Formula; Space group; System; Method; Result; experiment
CuAuSc2O4; R-3m; -; HSE; net spin moment 0.00 μ_B/atom; -
SiC: 4H-SiC with 3 C and 1 H added, and 1 Si removed, in charge state +1, structure a2a257; -; -; PBEsol; energy difference ΔE with respect to the starting configuration -9.79 eV; -
ThIr3Sn2; P6/mmm; -; r2SCAN+rVV10; ΔH_f -0.42 eV/atom; -
NaYS2; R-3m; -; r2SCAN+rVV10; average volume per atom 22.3 Å^3/atom; volume = 22.49 Å³/atom (302 K, diffraction)
HfTiZnN; Cmcm; -; r²SCAN; ΔH_f -1.18 eV/atom; -
Sc2GeBr2; R-3m; -; QSGW; lowest direct quasiparticle bandgap at the QSGW level 1.27 eV; -
WC on a 1.4 nm/0.7 nm HfO2/SiO2 gate dielectric (3 N in the O plane); -; -; GGA-PBEsol; work of separation per unit area 7.09 J m-2; -
BaCoN; P4/mmm; -; r2SCAN+rVV10; ΔH_f -0.56 eV/atom; -
ErNiPb; F-43m; -; GGA-PBEsol; "density 11.15 g/cm3; density of states at the Fermi level 1.29 per eV per atom"; -
Th2N2S; P-3m1; -; r²SCAN; "density 8.96 g/cm3; formation energy ΔE_cp relative to the most competing phases -290 meV atom⁻¹; cohesive energy (E_coh) 7.16 eV/atom"; density = 9.04 g/cm³ (Ce2O2S type, X-ray density, X-ray diffraction)
L12 TiPt3; Pm-3m; (111) surface; GGA-PBE; E_vac − E_F 5.19 eV; work function = 5.02 eV (single crystal, (111) face, ultraviolet photoelectron spectroscopy)
HfO2: polar orthorhombic HfO2 with 1 O, 1 Zr and 1 H added, and 1 Hf removed, in charge state −2, structure d8943a; -; -; PBEsol; energy difference ΔE with respect to the starting configuration 0.25 eV; -
NdNi2Sb2; P4/nmm; (101) facet; r²SCAN; r2SCAN E_ads(CH4, molecular) -0.23 eV; -
La3Ni2B2N3; I4/mmm; -; r²SCAN; net spin moment 0.00 μ_B/atom; -
CsAlSiO4; P31c; gap: HSE06, wavelength: 589, thickness: 500; r2SCAN with independent particles and HSE06's gap, where absorption reaches 1 per μm; optical absorption edge taken at α = 1 μm⁻¹ 7.99 eV; -
CaLaH5; P4/mmm; -; r²SCAN; net spin moment 0.00 μ_B/atom; -